K2NiC4N4 (P21/c) by r2SCANh -> volume 19 Å^3/atom
LiCaAs (P-62m) by r2SCAN+rVV10 -> volume 21 Å^3/atom
SnHf2 (Pnma) by DFT (r2SCAN) -> volume 22 Å^3/atom
Ba4CsSi5 (Pmmn) by r2SCAN+rVV10 -> volume 36 Å^3/atom
Sn7HgSr8O24 (P-1) by r2SCANh -> volume 13 Å^3/atom
CaCdO4 (P21/c) by DFT (r2SCAN) -> volume 13 Å^3/atom
HfHgO3 (P-1) by hybrid DFT (HSE06) -> volume 15 Å^3/atom
LaK3F6 (Ia-3) by r2SCAN+rVV10 -> volume 21 Å^3/atom
AlAu2Ge3As (Pmma) by DFT (r2SCAN) -> volume 21 Å^3/atom
ZnNa2GeO4 (I-4) by hybrid DFT (HSE06) -> volume 13 Å^3/atom [experiment: ZnNa2GeO4 (Pc): volume = 13.26 Å³/atom (diffraction)]
Fe3Mn3As2P (P-62m) by DFT (r2SCAN) -> volume 12 Å^3/atom
Cs2AgYF6 (Fm-3m) by r2SCAN+rVV10 -> volume 19 Å^3/atom
Cs3Al12O5N9 (P-42m) by r2SCAN+rVV10 -> volume 18 Å^3/atom
TaZnSbO6 (P42nm) by hybrid DFT (HSE06) -> volume 11 Å^3/atom
Al6Mo3Si4 (P63/mmc) by DFT (r2SCAN) -> volume 15 Å^3/atom
AlMoSi (Fdd2) by DFT (r2SCAN) -> volume 14 Å^3/atom
Ca2MgFe(CO3)4 (P-1) by r2SCAN+U -> volume 11 Å^3/atom
TiCu2CaO4 (P2/c) by DFT (r2SCAN) -> volume 13 Å^3/atom
Ga31SbAs8P24 (R3m) by r2SCANh -> volume 21 Å^3/atom
Al3LaSiC4 (I4/m) by DFT (r2SCAN) -> volume 12 Å^3/atom
iron diboride (R-3m) by DFT (r2SCAN) -> volume 8 Å^3/atom [experiment: FeB2 (P6/mmm): volume = 8.12 Å³/atom (diffraction)]
Cr4Rb2O7 (P21/m) by DFT (r2SCAN) -> volume 12 Å^3/atom
TlSi9 (R-3m) by r2SCAN+rVV10 -> volume 21 Å^3/atom